Q: What does DFT-r2SCAN give for cobalt ruthenium silicide (CoRuSi2) (#4)?
A: The energy of formation is -0.56 eV per atom.

Q: What does r2SCAN+D4 give for intermetallic Zr3Rh2IrBi3 (#9)?
A: The net moment is 0.00 μB per atom.

Q: What does r2SCAN+D3 give for (H3O)MgF3·6H2O (#146)?
A: The net moment is 0.00 μB per atom.

Q: What does DFT-PBE give for terbium cobalt silicide (TbCoSi2) (#63)?
A: The volume is 16.4 Å³ per atom.
In experiments on it, the volume is 16.27 Å³/atom (diffraction).

Task: estimate the r2SCAN+U result for copper nickel aluminum oxide (Cu2NiAlO4) (#10).
Answer: energy of formation -1.65 eV per atom

Task: estimate the DFT-HSE06 result for AgF2 (P41212).
Answer: theoretical band gap 2.66 eV
In the lab, AgF2 (alpha-AgF2, Pbca) shows a band gap of 2.2 eV (ceramic, spectroscopic ellipsometry).

Task: estimate the DFT-r2SCAN result for Cs4Au3F13 (C2/m).
Answer: net moment 0.00 μB per atom

Task: estimate the r2SCAN fit to orders, mean field result for ordered MgCr2Se0.5S3.5 (#160) (transition: Curie).
Answer: mean-field Curie temperature by the fit to orders 198 K

Task: estimate the DFT-r2SCAN result for ruthenium gold cadmium hydride (RuAuCd2H2) (#123).
Answer: shear modulus 42 GPa and Young's modulus 112 GPa

Task: estimate the DFT-r2SCAN result for B35 CoSn (remark: the magnetic order is undecided).
Answer: magnetisation 0.00 T and size of the spin polarisation at Fermi level 0.0 %

Task: estimate the DFT-r2SCAN result for lithium rhodium titanium oxide (LiRhTiO4) (#26).
Answer: energy of formation -2.25 eV per atom

Task: estimate the DFT-r2SCAN result for intermetallic ScMgAg (#189).
Answer: net moment 0.00 μB per atom